rev-vdW-DF2 predicts that cubic perovskite TlMnCl₃ has an atomic volume of 24.6 Å^3/atom.
Measurements on Li3N (P6/mmm) find a volume of 11.36 Å³/atom (diffraction). r²SCAN+rVV10 predicts that Li3N (P6/mmm) has an atomic volume of 10.8 Å^3/atom.
Experiment gives TaSi2 (P6422) a volume of 14.47 Å³/atom (diffraction). r²SCAN+rVV10 gives C40 TaSi2 (P6422) an atomic volume of 14.3 Å^3/atom.
Experimentally, Ta5Si3 (I4/mcm) has a volume of 15.76 Å³/atom (diffraction). DFT (r2SCAN) gives α-Ta₅Si₃ (I4/mcm) an atomic volume of 15.8 Å^3/atom.